GW (G0W0@PBE) gives orthorhombic BN [Fmm2] a theoretical Eg of 4.92 eV. Measurements on BN (hexagonal, P63/mmc) find a band gap of 5.96 eV (quasi-direct).
GGA-PBEsol gives monoclinic Cr2NaKSe4 [C2/m] (no spin) a theoretical Eg of 0.00 eV.
GGA-PBEsol predicts that monoclinic Cu3RbS2 [C2/m] has a theoretical Eg of 0.47 eV.
HSE06 hybrid DFT predicts that orthorhombic GaInSe2 [I222] has a theoretical Eg of 0.47 eV.
WC predicts that tetragonal SnTiCa2O6 [P4/mmm] has a theoretical Eg of 1.76 eV.
revPBE gives orthorhombic Pb2Cs2F3Br3 [Pmm2] a theoretical Eg of 3.01 eV.
HSE03 predicts that spinel Al2MgS4 has a theoretical Eg of 3.28 eV. Experimentally, Al2MgS4 (Pnma) has a band gap of 4.33 eV (single crystal, 13 K, optical absorption).
GGA-PBEsol gives rhombohedral MoV4N5 [R-3m] a theoretical Eg of 0.00 eV.
PBE+D3 predicts that rhombohedral Hg3Cd5S7Se [R3m] has a theoretical Eg of 0.00 eV.
PBE0@PBE predicts that trigonal Al4Se3S [P3m1] (+3% biaxial strain in the (0001) plane) has a theoretical Eg of 2.41 eV.
r2SCAN meta-GGA predicts that BGaAl2Sb4 [Cm] has a theoretical Eg of 0.27 eV.
GW (G0W0@PBE) predicts that monoclinic BiLiBr4 [C2/m] has a theoretical Eg of 3.65 eV.
GW (G0W0@PBE) predicts that pyrite-type RuSe2 (remark: doubtful: the gap is so narrow that the bands may be crossed or inverted) has a theoretical Eg of 0.07 eV. As measured, RuSe2 (Pa-3) has a band gap of 0.9 eV.
HSE06@PBE predicts that trigonal SnSi4C5 [P3m1] has a theoretical Eg of 1.73 eV.
GGA-PBEsol predicts that tetragonal LaB12Pb [P4/mmm] (-2% biaxial strain in the (001) plane) has a theoretical Eg of 0.00 eV.
GGA-PBEsol gives rhombohedral Nb3N2 [R-3m] (on the lattice of Hf3N2) a theoretical Eg of 0.00 eV.
vdW-DF gives monoclinic HgSnSeTe [Pm] (+1.6% biaxial strain in the (100) plane, other dimensions held) a theoretical Eg of 0.00 eV.
GLLB-SC predicts that trigonal Pb2SSe [P-3m1] has a theoretical Eg of 2.17 eV. Experimentally, PbS0.5Se0.5 (alloy, Fm-3m) has a band gap of 0.33 eV (300 K).
DFT-LDA gives trigonal Mg4S2SeTe [P3m1] a theoretical Eg of 1.14 eV.
PBE+D3(BJ) gives orthorhombic B6N5Sb [Amm2] a theoretical Eg of 0.00 eV.
HSE06@PBE gives trigonal PtSnS4 [P3m1] a theoretical Eg of 1.39 eV.
HSE06@PBE predicts that B1 MgS (+1.5% biaxial strain in the (111) plane) has a theoretical Eg of 3.70 eV.
PBE0 predicts that antiperovskite Sr3SnO [Pm-3m] has a theoretical Eg of 0.34 eV.
GLLB-SC gives 2H-MoTe2 [P63/mmc] (+0.5% uniaxial strain along [11-20]) a theoretical Eg of 1.23 eV. When unstrained MoTe2 (2H, P63/mmc) is measured, the band gap is 0.88 eV (300 K, infrared measurement at ambient conditions).
HSE06@PBE predicts that orthorhombic SnZrPb2O6 [Pmm2] (+0.5% biaxial strain in the (001) plane) has a theoretical Eg of 3.46 eV.
GGA-PBE predicts that trigonal Ge3Sn [P-3m1] (+1.6% biaxial strain in the (0001) plane) has a theoretical Eg of 0.00 eV.
PBE0@PBE predicts that SrZrO3 [P4mm] has a theoretical Eg of 5.95 eV.
GW (G0W0@LDA) gives tetragonal perovskite TiBaO3 a theoretical Eg of 3.35 eV. As measured, TiBaO3 (P4mm) has a band gap of 3.2 eV (tetragonal, approximate).
r²SCAN0 gives trigonal GaCaLiAs2 [P3m1] (-1.2% biaxial strain in the (0001) plane) a theoretical Eg of 1.29 eV.
PBE+D3 gives trigonal Ga4Te3S [P3m1] (-3% biaxial strain in the (0001) plane, other dimensions held) a theoretical Eg of 0.58 eV.
r2SCAN meta-GGA gives a 2D slab of InS a theoretical Eg of 2.15 eV.
LAK predicts that rhombohedral Al4NiPt3 [R3] has a theoretical Eg of 0.00 eV.